Simulation summary

When Ti3Al (P63/mmc) is measured, the formation enthalpy is -96 kJ/mol. According to PBEsol, alpha2-Ti3Al has a formation energy per atom of -0.29 eV per atom.
According to LDA, ZrNbVMn [P4/mmm] (m/n superlattice, m = 1, n = 1) (remark: doubtful: it includes the strain energy of another functional's geometry) has a formation energy per atom of 0.06 eV per atom.